DFT results

Task: estimate the r²SCAN+D3 result for ε-iron monosilicide [P213].
Answer: calculated band gap 0.33 eV
Experiment gives it a band gap of 0.06 eV (B20, approximate value).

Task: estimate the r²SCANh result for rock-salt strontium oxide [Fm-3m].
Answer: bulk modulus 96 GPa
Measurements on it find a bulk modulus of 91.2 GPa.

Q: What does HSEsol give for Heusler Ru2MnSi [Fm-3m]?
A: The spin moment of Mn is 3.61 μB.

Task: estimate the DFT (PBE) result for tetragonal SnF4 (tin(IV) fluoride) [I4/mmm].
Answer: lattice constant c 8.810 Å
When it is measured, a = 4.048, c = 7.93 Å (SnF4 type).

Q: What does HSE06, corrected for spin-orbit coupling give for pseudo-hollandite TlCr5Se8?
A: The formation energy is -0.83 eV per atom.

Q: What does PBEsol, harmonic, on the crystal relaxed again in that give for rock-salt chromium nitride [Fm-3m] (remark: relaxed again into space group Pmmn; without LO-TO splitting)?
A: The highest zone-center phonon frequency is 551 cm⁻¹.
When CrN (Fm-3m) is measured, the highest zone-centre phonon is 403 cm⁻¹ (film, 300 K, far-infrared ellipsometry).

Task: estimate the revPBE+D3 result for h-lutetium manganite [P63cm].
Answer: isotropic shear modulus 72.2 GPa, isotropic Young's modulus 188 GPa, isotropic Poisson's ratio 0.304, elastic constant C11 216 GPa, elastic constant C12 112 GPa and elastic constant C13 120 GPa

Q: What does PET-OMat (a learned potential that was trained on PBE), at its own relaxed structure and not DFT's give for rhombohedral ReCl3 (rhenium trichloride) [R-3m]?
A: The volume is 30.1 Å³ per atom.
In experiments on ReCl3 (R-3m), the volume is 26.13 Å³/atom (diffraction).